Computed values

At the GGA-PBE level, HfRuSi₄ (space group #38) (pressure: 4 GPa) shows an a-axis length of 3.628 angstrom, a length of lattice vector b of 3.631 angstrom, a c lattice constant of 13.17 angstrom, a theoretical density of 7.502 g/cc, an average distance from each atom to its closest neighbor of 2.505 angstrom and an average Ru-site bond length (10 nearest neighbors) of 2.591 angstrom.
According to GGA-PBEsol, IrAgCu (space group Imm2) (at 3 GPa) has an a-axis length of 2.598 angstrom, a length of lattice vector b of 3.822 angstrom, a c lattice constant of 8.435 angstrom, a theoretical density of 14.42 g/cc, an average distance from each atom to its closest neighbor of 2.598 angstrom and an average Ir-site bond length (12 nearest neighbors) of 2.703 angstrom.
According to GGA-PBEsol, MgZnSe2 (space group P3m1) (-0.8% biaxial strain in the (0001) plane) has an a-axis length of 4.048 angstrom, a c lattice constant of 6.748 angstrom, a theoretical density of 4.293 g/cc, an average distance from each atom to its closest neighbor of 2.465 angstrom, a smallest first-neighbour distance of magnesium of 2.519 angstrom and a longest Mg–neighbour distance in the first coordination sphere of 2.579 angstrom.
According to r²SCAN, In4SiO8 (space group C2/m) (at 1.5 GPa) has an a-axis length of 13.01 angstrom, a length of lattice vector b of 3.170 angstrom, a c lattice constant of 10.05 angstrom, a theoretical density of 6.182 g/cc and an average distance from each atom to its closest neighbor of 1.961 angstrom.
According to DFT-LDA, HfZr₂O₆ (space group #71) (pressure: 5 GPa) has an a-axis length of 3.527 angstrom, a length of lattice vector b of 4.989 angstrom, a c lattice constant of 10.58 angstrom, a theoretical density of 8.150 g/cc, an average distance from each atom to its closest neighbor of 2.152 angstrom and a smallest first-neighbour distance of hafnium of 2.147 angstrom.
According to GGA-PBEsol, TaNO (space group #12) has an a-axis length of 13.05 angstrom, a length of lattice vector b of 3.866 angstrom, a c lattice constant of 6.698 angstrom, a theoretical density of 8.697 g/cc, an average distance from each atom to its closest neighbor of 1.947 angstrom and a conventional-cell β of 107.6 °. As measured, it has a = 12.931, b = 3.874, c = 6.698 Å (powder X-ray diffraction, on the paper's own axes).
At the GGA-PBE level, Cu₄SiCO₆ (space group #5) (pressure: 8 GPa) shows an a-axis length of 5.689 angstrom, a length of lattice vector b of 10.37 angstrom, a c lattice constant of 5.473 angstrom, a theoretical density of 4.247 g/cc and an average distance from each atom to its closest neighbor of 1.596 angstrom.
At the GGA-PBEsol level, W₂MoSi₆ (space group #21) ((100) in-plane biaxial strain of +0.5%) shows an a-axis length of 4.564 angstrom, a length of lattice vector b of 7.973 angstrom, a c lattice constant of 6.627 angstrom, a theoretical density of 8.706 g/cc, an average distance from each atom to its closest neighbor of 2.565 angstrom and a smallest first-neighbour distance of molybdenum of 2.573 angstrom.
At the GGA-PBE level, elpasolite Cs₂NaInF₆ shows an a-axis length of 9.089 angstrom, a theoretical density of 4.579 g/cc and an average distance from each atom to its closest neighbor of 2.370 angstrom. Experimentally, it has a = 8.905 Å (diffraction) and a density of 4.87 g/cm³ (K2NaCrF6 type, X-ray density).
According to rev-vdW-DF2, PbZnBiCl (space group #187) ((0001) in-plane biaxial strain of +2%) has an a-axis length of 3.587 angstrom, a c lattice constant of 20.58 angstrom, a theoretical density of 7.489 g/cc, an average distance from each atom to its closest neighbor of 2.872 angstrom, a smallest first-neighbour distance of zinc of 2.336 angstrom and a longest Zn–neighbour distance in the first coordination sphere of 2.464 angstrom.
At the PBE+U level, RbMo₂NiO₇ (space group #13) shows an a-axis length of 8.639 angstrom, a length of lattice vector b of 5.112 angstrom, a c lattice constant of 7.260 angstrom and a conventional-cell β of 101.5 °.
According to r²SCAN, cadmium diphosphide (space group #98) has an a-axis length of 7.750 angstrom, a c lattice constant of 4.480 angstrom, a theoretical density of 4.303 g/cc, an average distance from each atom to its closest neighbor of 2.344 angstrom, a smallest first-neighbour distance of cadmium of 2.634 angstrom and a longest Cd–neighbour distance in the first coordination sphere of 2.634 angstrom. In experiments on it, a = 7.683, c = 4.46 Å (X-ray diffraction). In experiments on CdP2 (α, Pna21), the density is 4.18 g/cm³ (single crystal, X-ray).
At the GGA-PBE level, RbKLa₂Te₄ (space group #12) (+0.5% axial strain in the [001] direction) shows an a-axis length of 16.98 angstrom, a length of lattice vector b of 4.732 angstrom, a c lattice constant of 8.246 angstrom, a theoretical density of 4.638 g/cc, an average distance from each atom to its closest neighbor of 3.351 angstrom and a smallest first-neighbour distance of potassium of 3.632 angstrom.
According to PBE+U, MnPdAs₂O₇ (space group #15) has an a-axis length of 13.67 angstrom, a length of lattice vector b of 5.399 angstrom, a c lattice constant of 9.257 angstrom and a conventional-cell β of 100.7 °.
According to GGA-PBEsol, GeSi₂O₆ (space group #21) has an a-axis length of 5.143 angstrom, a length of lattice vector b of 9.049 angstrom, a c lattice constant of 5.669 angstrom, a theoretical density of 2.830 g/cc, an average distance from each atom to its closest neighbor of 1.630 angstrom and a smallest first-neighbour distance of silicon of 1.615 angstrom.
According to DFT-LDA, TaNbP₂ (space group #44) ((010) in-plane biaxial strain of -0.5%) has an a-axis length of 3.278 angstrom, a length of lattice vector b of 3.321 angstrom, a c lattice constant of 11.19 angstrom, a theoretical density of 9.153 g/cc, an average distance from each atom to its closest neighbor of 2.499 angstrom and a smallest first-neighbour distance of niobium of 2.496 angstrom.
According to PBE+D3(BJ), W3ReS4Se4 (space group P3m1) has an a-axis length of 3.205 angstrom, a c lattice constant of 24.91 angstrom, a theoretical density of 8.855 g/cc and an average distance from each atom to its closest neighbor of 2.447 angstrom.
At the rVV10 level, CdZnS2 (space group P-6m2) shows an a-axis length of 4.064 angstrom, a c lattice constant of 14.25 angstrom, a theoretical density of 3.944 g/cc and an average distance from each atom to its closest neighbor of 2.401 angstrom.
According to PBE+U, Sr₂NiTeO₆ (space group #87) has an a-axis length of 5.615 angstrom and a c lattice constant of 8.136 angstrom.
At the r²SCAN level, SnSi₉ (space group #82) shows an a-axis length of 8.762 angstrom, a c lattice constant of 5.549 angstrom, a theoretical density of 2.896 g/cc and an average distance from each atom to its closest neighbor of 2.377 angstrom.
According to r²SCAN, TaSnS2 (space group P63/mmc) (+1% biaxial strain in the (0001) plane) has an a-axis length of 3.360 angstrom, a c lattice constant of 17.46 angstrom, a theoretical density of 7.078 g/cc, an average distance from each atom to its closest neighbor of 2.564 angstrom, a smallest first-neighbour distance of sulfur of 2.477 angstrom and a longest S–neighbour distance in the first coordination sphere of 2.477 angstrom. Experimentally, unstrained TaSnS2 (P63/mmc) has a = 3.306, c = 17.442 Å (powder X-ray diffraction) and a density of 7.31 g/cm³ (density from cell, neutron powder diffraction).
According to GGA-PBE, GaAl3PAs3 (space group R3m) (+1% biaxial strain in the (0001) plane) has an a-axis length of 4.056 angstrom, a c lattice constant of 39.15 angstrom, a theoretical density of 3.631 g/cc, an average distance from each atom to its closest neighbor of 2.455 angstrom, a smallest first-neighbour distance of aluminum of 2.390 angstrom and a longest Al–neighbour distance in the first coordination sphere of 2.484 angstrom.
According to GGA-PBEsol, AgCuSnSe₃ (space group #8) has an a-axis length of 13.60 angstrom, a length of lattice vector b of 4.146 angstrom, a c lattice constant of 5.825 angstrom, a theoretical density of 5.883 g/cc, an average distance from each atom to its closest neighbor of 2.448 angstrom and a conventional-cell β of 115.1 °.
According to GGA-PBE, Cs2PdI2F4 (space group C2/m) (+2.4% biaxial strain in the (010) plane) has an a-axis length of 11.14 angstrom, a length of lattice vector b of 7.352 angstrom, a c lattice constant of 9.031 angstrom, a theoretical density of 3.892 g/cc, an average distance from each atom to its closest neighbor of 2.404 angstrom and a smallest first-neighbour distance of iodine of 2.869 angstrom.